First-principles data

According to r²SCAN+U, MnIrO4 in Cmmm has an atomic volume of 10 Å³ per atom.

At the r2SCAN level, Bi2Sb2Po2Te in R-3m shows an atomic volume of 35 Å³ per atom.

According to r2SCAN, monoclinic YZnGaO4 in No. 15 has an atomic volume of 12 Å³ per atom.

According to r²SCAN+rVV10, triclinic AgCu2SbO4 in No. 2 has an atomic volume of 14 Å³ per atom.

At the r²SCAN+rVV10 level, orthorhombic ZrNbTe5 in No. 63 (no spin) shows an atomic volume of 30 Å³ per atom.

According to r2SCAN, monoclinic BaAu2NbS4 in No. 8 has an atomic volume of 25 Å³ per atom.

According to r2SCAN, rhombohedral Fe4Ru3Ga in No. 166 has an atomic volume of 13 Å³ per atom.

At the r2SCAN level, cubic NiPd8Be7 in No. 221 shows an atomic volume of 11 Å³ per atom.

According to r2SCAN, orthorhombic Ru2O5 in No. 55 has an atomic volume of 11 Å³ per atom.

At the r2SCAN level, LaAg3Sc2O6 in P63/mcm shows an atomic volume of 16 Å³ per atom.

According to r²SCAN+rVV10, triclinic MoTcBr7 in No. 2 has an atomic volume of 32 Å³ per atom.

According to r2SCAN, orthorhombic Be26Si3P16 in No. 21 has an atomic volume of 13 Å³ per atom.

At the r2SCAN level, Y2Co2Ru in C2/c shows an atomic volume of 19 Å³ per atom.

According to r²SCAN+rVV10, monoclinic Pt2F7 in No. 15 has an atomic volume of 13 Å³ per atom.

At the r²SCAN+rVV10 level, monoclinic Cs6InSb3 in No. 11 shows an atomic volume of 45 Å³ per atom.

According to r2SCAN, trigonal Ca2CuGe2As in No. 156 has an atomic volume of 22 Å³ per atom.

At the rev-vdW-DF2 level, rhombohedral Bi2PoTe2 in No. 166 shows an atomic volume of 36 Å³ per atom.

Experimentally, ZnAl2S4 (Fd-3m) has a volume of 17.88 Å³/atom (diffraction). According to r2SCAN, ZnAl2S4 in I-4 has an atomic volume of 21 Å³ per atom.

According to r2SCAN, Nb10V14GaSn7H2 in Cmmm has an atomic volume of 16 Å³ per atom.

According to r2SCAN, hexagonal Ba2La2Ti4H3O9 in No. 194 has an atomic volume of 13 Å³ per atom.

According to r2SCAN, tetragonal K2Cu2TiTe4 in No. 132 has an atomic volume of 30 Å³ per atom.

At the r²SCAN+rVV10 level, CoInIrS4 in C2/m shows an atomic volume of 19 Å³ per atom.

At the r²SCAN+rVV10 level, monoclinic MgMo2Se7 in No. 14 shows an atomic volume of 23 Å³ per atom.

At the r²SCAN+rVV10 level, Y2TiO3(O2)2 in Pnma shows an atomic volume of 11 Å³ per atom.

According to r2SCAN, rhombohedral MgCN2 in No. 166 has an atomic volume of 11 Å³ per atom.

At the r2SCAN level, ZrTaN3 in P6/mmm shows an atomic volume of 15 Å³ per atom.

At the r²SCAN+rVV10 level, Ir3BSb in P-1 shows an atomic volume of 16 Å³ per atom.

According to r2SCAN, tetragonal Sr2YAlO5 in No. 136 has an atomic volume of 15 Å³ per atom.

At the r²SCAN+U level, rhombohedral LaCu3FeTc3O12 in No. 148 shows an atomic volume of 11 Å³ per atom.

According to r2SCAN, tetragonal SrW5Ge3 in No. 123 has an atomic volume of 18 Å³ per atom.

Measurements on Bi2O3 (P-421c) find a volume of 16.91 Å³/atom (diffraction). According to r2SCAN, orthorhombic Bi2O3 in No. 36 has an atomic volume of 19 Å³ per atom.

According to r²SCAN+rVV10, orthorhombic NiScAlS4 in No. 74 has an atomic volume of 19 Å³ per atom.